With HISS, we obtain for the (0001) surface of Co3Pd [P63/mmc] (8.2 Å film) (remark: doubtful: the result may owe much to the strain of another method's geometry) a largest local spin magnetic moment μ_spin of 2.291 μB.

Calculations on Ba3Hf2MnO9 [P-3m1] with r2SCAN yield a largest local spin magnetic moment μ_spin of 2.664 μB.

Calculations on RhSmO3 [Pnma, no. 62] with WC yield a largest local spin magnetic moment μ_spin of 5.127 μB.

With PBEsol, we obtain for an aluminum dopant on a molybdenum site (AlMo) (site 3 of 3) in a sheet of Mo3W2S2Se8 (1 in 6) a largest local spin magnetic moment μ_spin of 0.361 μB.

With LDA, we obtain for a selenium dopant on an iodine site (SeI) (site 1 of 2) in S4O15I2 [P1, no. 1] (25% Se) (remark: doubtful: differences from other cells or methods may come from unequal k-meshes, smearings or other settings) a largest local spin magnetic moment μ_spin of 0.630 μB.

With PBEsol, we obtain for ReRb2Br6 [Fm-3m, no. 225] (remark: not the ground state) a largest local spin magnetic moment μ_spin of 2.035 μB.

With v2-sregTM, we obtain for MgVO3 [Cmcm] a largest local spin magnetic moment μ_spin of 0.974 μB.

With HSEsol, we obtain for VLuO3 [Pnma, no. 62] a largest local spin magnetic moment μ_spin of 1.623 μB. When it is measured, the ordered moment is 1.2 μB (single crystal, for V, single-crystal neutron diffraction and spherical neutron polarimetry).

With HSE06, we obtain for a rhenium dopant on a lutetium site (ReLu) in M-type TaLuO4 (1 in 4) (remark: doubtful) a largest local spin magnetic moment μ_spin of 1.222 μB.

Calculations on BiCuTlCl6 [C2, no. 5] with HSE06 yield a largest local spin magnetic moment μ_spin of 0.661 μB.

Calculations on Ba2YOsO6 [Fm-3m] with revPBE0 (remark: not the ground state; doubtful: differences from other cells or methods may come from unequal k-meshes, smearings or other settings) yield a largest local spin magnetic moment μ_spin of 1.698 μB. In experiments on it, the ordered moment is 1.65 μB (cubic ordered double perovskite, for Os, 3.5 K, magnetic neutron powder diffraction).

With LDA, we obtain for MgMnBi2S4Cl2 [C2/m] (remark: not the ground state) a largest local spin magnetic moment μ_spin of 4.659 μB.

With LDA, we obtain for a hafnium dopant on a copper site (HfCu) in chalcopyrite GaCuS2 (1 in 8) a largest local spin magnetic moment μ_spin of 0.334 μB.

Calculations on FeCa4O5 (001) [I4/m, no. 87] (9.4 Å film) with TASK yield a largest local spin magnetic moment μ_spin of 3.727 μB.

With LDA, we obtain for IrRbCsClBr5 [Imm2, no. 44] (remark: doubtful: the smearing may have much effect on the result) a largest local spin magnetic moment μ_spin of 0.000 μB.

With HSEsol, we obtain for the (001) surface of ZnVO3 [Pnma] (7.5 Å film) a largest local spin magnetic moment μ_spin of 1.050 μB.

With r2SCAN, we obtain for Fe3Y2Si (10-10) [P6_3/mmc, no. 194] (13.2 Å film) (remark: doubtful: the result may have an error that comes from the set-up or the analysis) a largest local spin magnetic moment μ_spin of 2.860 μB.

With r2SCAN+rVV10, we obtain for CrAlF6 [R-3] a largest local spin magnetic moment μ_spin of 2.550 μB.

With HSE12s, we obtain for the (100) surface of BaVAs2O8 [C2/m] (12.3 Å film) a largest local spin magnetic moment μ_spin of 0.191 μB.

With PBEsol, we obtain for a neutral missing silicon atom (VSi) (site 11 of 15) in SnSi15 [Cm, no. 8] (48-atom cell) a largest local spin magnetic moment μ_spin of 0.000 μB.

Calculations on GaIrMn2 [P4/mmm, no. 123] with PBEsol (remark: not the ground state) yield a largest local spin magnetic moment μ_spin of 2.454 μB.

With PBEsol, we obtain for LiNbO3-type ULiO3 (11-20) (5.4 Å film) a largest local spin magnetic moment μ_spin of 0.765 μB.

With r2SCAN, we obtain for a neutral missing oxygen atom (VO) (site 2 of 2) in Cr2PbK2O8 [R-3m, no. 166] (26-atom cell) (remark: doubtful) a largest local spin magnetic moment μ_spin of 1.317 μB.

With HSE06, we obtain for the (010) surface of monoclinic wolframite-type CuWO4 [P2/c] (16.6 Å film) (remark: not the ground state; doubtful: two programs disagree under PBEsol) a largest local spin magnetic moment μ_spin of 0.813 μB.